Calculated properties

Measurements on Sc5Pb3 (P63/mcm) find a = 8.467, c = 6.158 Å (diffraction). PBE+D3 gives Sc5Pb3 (P63/mcm, hexagonal) a lattice constant a of 8.455 angstrom and a unit-cell edge length c of 6.085 angstrom.

As measured, TmCd (Pm-3m) has a volume of 24.21 Å³/atom (diffraction). revPBE+D3 gives CsCl-type TmCd a mean atomic volume of 24 A^3/atom.

Measurements on Pd2Ga (Pnma) find a formation enthalpy of -193.2 kJ/mol, or -0.6675 eV/atom (powder, direct synthesis calorimetry). DFT-HSE06 gives Pd2Ga (Pnma, orthorhombic) a formation energy per atom of -0.8 eV atom⁻¹.

As measured, EuS (Fm-3m) has a zone-centre LO phonon of 33 meV, or 266 cm⁻¹ (approximate value). vdW-DF2 gives rocksalt EuS (remark: the same as without the splitting, since it is a metal in vdW-DF2) a highest zone-centre mode frequency (LO/TO splitting included) of 176 cm-1.

As measured, ErPdSb (F-43m) has a = 6.472 Å (single crystal, single-crystal X-ray diffraction). BEEF-vdW gives MgAgAs-type ErPdSb a lattice constant a of 6.599 angstrom.

In the lab, MnMoO4 (C2/m) shows a formation enthalpy of -1191.6 kJ/mol (monoclinic, 298 K). BLYP gives α-MnMoO4 (C2/m) a formation energy per atom of -2.0 eV atom⁻¹.

Experiment gives OsSb2 (Pnnm) a = 5.938, b = 6.696, c = 3.204 Å (298 K, diffraction, on the paper's own axes). DFT-r2SCAN gives marcasite-type OsSb2 a lattice constant a of 5.965 angstrom and a b-axis lattice constant of 6.722 angstrom.

Measurements on RbSc(SeO3)2 (P63mc) find an optical gap of 4.9 eV (298 K, UV-vis diffuse reflectance). G₀W₀@r²SCAN predicts that RbSc(SeO3)2 (P63mc) (on the r2SCAN structure) has a calculated lowest direct bandgap of 7.33 eV.

As measured, Cr2SiO4 (Fddd) has a = 5.7, b = 9.585, c = 11.165 Å (diffraction, on the paper's own axes). optB88-vdW gives Cr2SiO4 (Fddd, orthorhombic) a lattice constant a of 5.746 angstrom, a b-axis lattice constant of 9.652 angstrom and a unit-cell edge length c of 11.062 angstrom.

Measurements on AlSb (F-43m) find a zone-centre LO phonon of 340 cm⁻¹ (300 K). revPBE predicts that B3 AlSb has a highest zone-centre mode frequency (LO/TO splitting included) of 317 cm-1 and a long-wavelength LO phonon frequency ωLO of 317 cm-1.

r²SCAN+rVV10 gives cubic EuTiO3 a spin moment at the Eu site of 6.67 μB.

In experiments on CoS2 (Pa-3), the volume is 14.16 Å³/atom (295 K, diffraction). DFT (LDA) predicts that CoS2 (Pa-3) has a mean atomic volume of 13 A^3/atom.